DFT results

compound & symmetry & system & theory & remark & result & lab value \\
\hline
KLaO2 & P63/mmc & - & LDA & - & calculated smallest direct gap 3.692 eV & - \\
HfZrRh2P2 & R3m & - & rMGGAC & - & calculated smallest direct gap 1.879 eV & - \\
AlBN$_2$ & Cm, no. 8 & at 3 GPa & HSE06 & - & calculated smallest direct gap 4.859 eV & - \\
ordered Zn$_{0.5}$Mg$_{0.5}$Se$_{0.25}$Te$_{0.75}$ & R3m, no. 160 & -2% uniaxial strain along [11-20] & GW (G0W0@r2SCAN) & - & calculated smallest direct gap 2.724 eV & - \\
AlGe2Sb & I-42d & +1.6% biaxial strain in the (001) plane & PBEsol & doubtful: the gap is so narrow that the bands may be crossed or inverted & calculated smallest direct gap 0.016 eV & - \\
CuNa$_4$O$_2$RbSe & P4/mmm, no. 123 & - & r2SCAN & - & calculated smallest direct gap 1.899 eV & - \\
CdCl$_6$Rb$_2$Sr & Fm$\bar{3}$m, no. 225 & on the lattice of Cs2SrCdCl6 & HSE06 & - & calculated smallest direct gap 5.519 eV & - \\
Mg3V2O8 & Cmce & +1.2% uniaxial strain along [001] & PBE0 & - & calculated smallest direct gap 5.750 eV & unstrained Mg3V2O8 (Cmce): optical gap = 3.85 eV (fundamental absorption boundary, optical absorption) \\
Ba$_2$GeO$_4$ & I4/mmm, no. 139 & on the lattice of Ba2SnO4 & HSE06 & - & calculated smallest direct gap 3.932 eV & - \\
2H-SnS2 & P-3m1 & +3.6% shear strain between [0001] and [11-20] & HSE06+D3(BJ) & - & calculated smallest direct gap 2.757 eV & unstrained SnS2 (P-3m1): smallest direct gap = 2.88 eV (optical measurement) \\
As$_2$Hg$_3$In$_3$PSe$_3$ & Cm, no. 8 & +4.5% biaxial strain in the (010) plane, other dimensions held & HISS+SOC & - & calculated smallest direct gap 0.253 eV; energy relative to the unstrained cell 51.65 meV/atom; mean in-plane stress, positive in tension 5.660 GPa & - \\
CdKLiO$_2$ & C2/m, no. 12 & - & vdW-DF-C09 & - & calculated smallest direct gap 1.359 eV & - \\